Computed values

When Be4SO3 (space group Cm) is calculated with PBEsol, the ε(0) is 10. When the yttrium silver oxide YAgO (space group P4/nmm) is calculated with r2SCAN, the mean density of states in a window of roughly ±0.2 eV centred on EF is 0.120 states/eV per atom. When Sc2PBi (space group P63/mmc) ((11-20) biaxial strain, ε = +1%) is calculated with HSE06, the calculated electronic band gap is 0.0 eV. When rock-salt TiC (space group Fm-3m) (uniaxial strain ε = -1.5% along [001]) is calculated with r2SCAN, the resistivity ρ at 300 K is 11 uOhm cm. When unstrained TiC (NaCl type, Fm-3m) is measured, the resistivity is 50 μΩ cm. We ran B3LYP+SOC on Hg2Zn3S2Te3 (space group R3m) and found that its cell volume per atom is 29 Å³/atom. We ran rev-vdW-DF2 on 2H-MoTe2 (space group P63/mmc) (+2.25% strain along the [1-100] axis, no transverse cell relaxation) and found that its average nearest-neighbour interatomic distance is 2.742 Å, its d_min(Te–first shell) is 2.742 Å and its longest Te–neighbour distance in the first coordination sphere is 2.756 Å. We ran PBEsol on SnGeSi4 (space group P3m1) (pressure: 4 GPa) and found that its lowest optical-branch frequency at the BZ center (negative for an imaginary mode) is 52.37 cm^-1, its average lattice thermal conductivity at 300 K is 35.79 W m-1 K-1, its κph(300 K) perpendicular to the c axis is 40.84 W m-1 K-1, its κL,c(300 K) is 25.68 W m-1 K-1 and its lattice thermal conductivity (κxx + κyy + κzz)/3 at 300 K with one isotope per element is 40.14 W m-1 K-1. We ran PBEsol on the magnesium cadmium zinc oxide Mg4CdZnO6 (space group P-3m1) (uniaxial strain ε = -1.6% along [0001]) (remark: doubtful: the k-mesh, or the interpolation on it, may be too coarse) and found that its κL,c(300 K) is 6.441 W m-1 K-1. When RbBaF3 (space group R3c) is calculated with PBEsol, the isotropic shear modulus μ (Hill approximation) is 11.55 GPa, the Young's modulus (Voigt–Reuss–Hill average) is 30.86 GPa, the elastic modulus C11 is 55.10 GPa, the elastic modulus C12 is 31.37 GPa and the elastic modulus C13 is 23.86 GPa. We ran PET-OMAD-S (machine-learned potential) on intermetallic CaZnAgGa (space group F-43m) and found that its formation energy is -0.2 eV atom⁻¹. When the sodium yttrium sulfide NaYS2 (space group R-3m) is calculated with r2SCAN, the ρ_calc is 3.239 g/cm^3, the average nearest-neighbour interatomic distance is 2.788 Å, the lattice parameter a is 3.972 Å, the c is 19.81 Å and the mean distance d_avg of the 6 nearest atoms from the Y site is 2.748 Å. When NaYS2 (R-3m) is measured, a = 3.968, c = 19.89 Å (powder, diffraction). We ran HSE06 on intermetallic CaLaCeZn (space group I4/mmm) (remark: doubtful: it relaxed to a cell whose proportions differ from the given one's by over 8%) and found that its calculated electronic band gap is 0.0 eV. We ran HSE06 on LiTlTiF6 (space group P312) (remark: without LO-TO splitting) and found that its maximum zone-center phonon frequency (no LO-TO splitting) is 606 cm^-1. When Sc2Ni2Ge (space group Immm) (+2% biaxial strain in the (010) plane) is calculated with PET-OMAD-S (machine-learned potential), the cell volume per atom is 16 Å³/atom. When intermetallic Sc2Ir3Ga (space group R-3m) (constrained to the Y2Ir3Ga lattice) is calculated with r2SCAN, the average nearest-neighbour interatomic distance is 2.690 Å and the mean distance d_avg of the 16 nearest atoms from the Sc site is 3.168 Å. We ran HSE06 on cotunnite HfO2 (space group Pnma) ((001) biaxial strain, ε = +2.4%) and found that its calculated electronic band gap is 5.1 eV. In experiments on unstrained HfO2 (amorphous), the band gap is 5.7 eV (electron energy loss spectroscopy). We ran PBEsol on the vanadium carbide V4C3 (space group Cmmm) (remark: doubtful: two programs disagree under PBEsol) and found that its formation energy is -0.6 eV atom⁻¹. When WSSe (space group R3m) ((0001) biaxial strain, ε = +1.5%) is calculated with r2SCAN+D3(BJ), the lattice parameter a is 3.283 Å, the c is 18.87 Å, the ρ_calc is 8.338 g/cm^3, the average nearest-neighbour interatomic distance is 2.460 Å, the d_min(W–first shell) is 2.423 Å and the longest W–neighbour distance in the first coordination sphere is 2.535 Å. We ran PBEsol on Y2SSe2 (space group C2/m) and found that its cell volume per atom is 27 Å³/atom. We ran PBEsol on LiBSe2 (space group I-42d) and found that its calculated Eg (direct) is 1.822 eV. When K2TeBr4 (space group I4/mmm) is calculated with PBEsol (remark: without LO-TO splitting), the maximum zone-center phonon frequency (no LO-TO splitting) is 164 cm^-1. When the lithium sodium gold oxide Li2NaAuO (space group P4/mmm) is calculated with PBEsol, the lowest optical-branch frequency at the BZ center (negative for an imaginary mode) is 54.48 cm^-1. We ran r2SCAN on the titanium tantalum boride TiTaB2 (space group Amm2) and found that its formation energy is -0.9 eV atom⁻¹. We ran r2SCAN on Sc3CoNiZn (space group I4/mmm) and found that its isotropic shear modulus μ (Hill approximation) is 46.17 GPa, its Young's modulus (Voigt–Reuss–Hill average) is 120.8 GPa, its Hill-averaged Poisson ratio is 0.308, its longitudinal wave velocity of the polycrystalline aggregate is 5.550 km/s, its polycrystalline shear wave velocity is 2.923 km/s and its elastic-constant Debye temperature TD is 383.9 K. When intermetallic CsCdBi (space group P4/nmm) ([100], [001] shear strain component = +5.4%) is calculated with r2SCAN (remark: without LO-TO splitting), the maximum zone-center phonon frequency (no LO-TO splitting) is 121 cm^-1. When PtSiGe (space group Pmn21) is calculated with PBEsol, the cell volume per atom is 17 Å³/atom. When AgScI4 (space group I-4) (at 3 GPa) is calculated with r2SCAN+D3(BJ)-ATM, the lowest optical-branch frequency at the BZ center (negative for an imaginary mode) is 35.09 cm^-1, the average high-frequency dielectric constant is 5.001, the static refractive index n(0) averaged over directions is 2.236 and the optical anisotropy Δn (ne − no) is -0.024. We ran PBEsol on PbBe7S5Se3 (space group P3m1) (remark: doubtful: differences from other cells or methods may come from unequal k-meshes, smearings or other settings; without LO-TO splitting) and found that its maximum zone-center phonon frequency (no LO-TO splitting) is 609 cm^-1. When intermetallic Ag5Sn (space group R32) (under biaxial strain of +3.6% in the (10-10) plane, other dimensions fixed) is calculated with r2SCAN+D3(BJ)-ATM, the calculated electronic band gap is 0.0 eV. When Ti2BP (space group P63/mmc) is calculated with PET-OMAD-S (machine-learned potential), the elastic modulus C44 is 149.9 GPa, the Hill-averaged Poisson ratio is 0.234, the longitudinal wave velocity of the polycrystalline aggregate is 8.264 km/s, the polycrystalline shear wave velocity is 4.871 km/s and the elastic-constant Debye temperature TD is 681.8 K. When the iron aluminum silicide Fe5Al4Si (space group P4/mmm) ((110) biaxial strain, ε = -3%) is calculated with PET-OMat-S (machine-learned potential), the strain energy is 26.30 meV per atom and the mean in-plane normal stress in the tension-positive convention is -13.08 GPa. When Y2InN (space group R-3m) is calculated with SG4, the mean density of states in a window of roughly ±0.2 eV centred on EF is 0.612 states/eV per atom and the average electron speed at the Fermi level is 4.019 10⁵ m/s.